First-principles data

PET-MAD-S 1.6+D3(BJ) (machine-learned potential) gives SiP (C2/m, monoclinic) (under uniaxial strain of +3% in the [010] direction) a mean atomic volume of 20.4 Å³/atom. In experiments on unstrained SiP (Cmc21), the volume is 20.64 Å³/atom (293 K, diffraction).